DFT results

compound, symmetry, case, experiment, functional, result
hexagonal GeSb₄Te₇, No. 164, "(0001) in-plane biaxial strain of +1%, no out-of-plane cell relaxation", -, rev-vdW-DF2, strain energy E_s 1.867 meV/atom; mean biaxial stress (tension positive) 0.937 GPa
MoWS₂Se₂, No. 8, -, "MoWS2Se2 (alloy, P63/mmc): optical gap = 1.74 eV (nanostructure, UV-Vis absorbance)", GFN1-xTB (tight binding), calculated minimum direct band gap 1.681 eV
ZrNb2Mo3N6, P3m1, -, -, PET-OMAD-S (machine-learned potential), cell volume per atom 10.4 Å3/atom
Ag₂BaGeS₄, No. 121, "(001) in-plane biaxial strain of +3%, no out-of-plane cell relaxation", -, PET-OMat-S+D3(BJ) (machine-learned potential), strain energy E_s 17.39 meV/atom; mean biaxial stress (tension positive) 3.687 GPa
NbTaAg₂O₆, No. 148, +2% uniaxial deformation along [0001], -, GGA-PBEsol, length of lattice vector a 5.431 Å; unit-cell edge length c 14.10 Å; mass density 8.100 g/cm³; mean nearest-neighbour (NN) spacing 2.063 Å; distance from silver to the closest atom in its first coordination shell 2.336 Å; longest Ag bond length in the first coordination shell 2.336 Å
BiLa, No. 225, -, -, PBE+D4, elastic tensor component C44 16.78 GPa
gamma-Sn₃N₄, -, -, "Vickers hardness = 11 GPa (γ, spinel)", GGA-PBE, Poisson's ratio (Voigt–Reuss–Hill average) 0.254; empirically predicted hardness H_V 14.14 GPa; isotropic aggregate V_P 6.295 km/s; transverse acoustic velocity v_T in polycrystalline form 3.615 km/s; Debye temperature (elastic) 500.2 K
Pd3TeO6, R3, -, -, GGA-PBE, density of states within about 0.2 eV of the Fermi energy 0.389 states/eV per atom
CdZn5S4Se2, P3m1, -, -, GGA-PBE, cell volume per atom 22.2 Å3/atom
alpha-Li₃N, -, -3% biaxial strain parallel to (101̄0), "unstrained Li3N (P6/mmm): density = 1.3 g/cm³; unstrained Li3N (hexagonal alpha-Li3N, P6/mmm): a = 3.652, c = 3.87 Å (X-ray diffraction)", GGA-PBEsol, unit-cell edge length c 3.734 Å; mass density 1.401 g/cm³; mean nearest-neighbour (NN) spacing 1.951 Å; distance from nitrogen to the closest atom in its first coordination shell 1.867 Å; longest N bond length in the first coordination shell 2.120 Å; out-of-plane strain normal to (101̄0) 1.023 %
HfSiO4, I41md, -, -, GGA-PBE, hole conductivity effective mass (directional harmonic mean) 1.827 mₑ
SiO₂, No. 20, +3% uniaxial deformation along [001], -, LAK, strain energy E_s 1.287 meV/atom; applied uniaxial stress (σ > 0 for tension) 1.457 GPa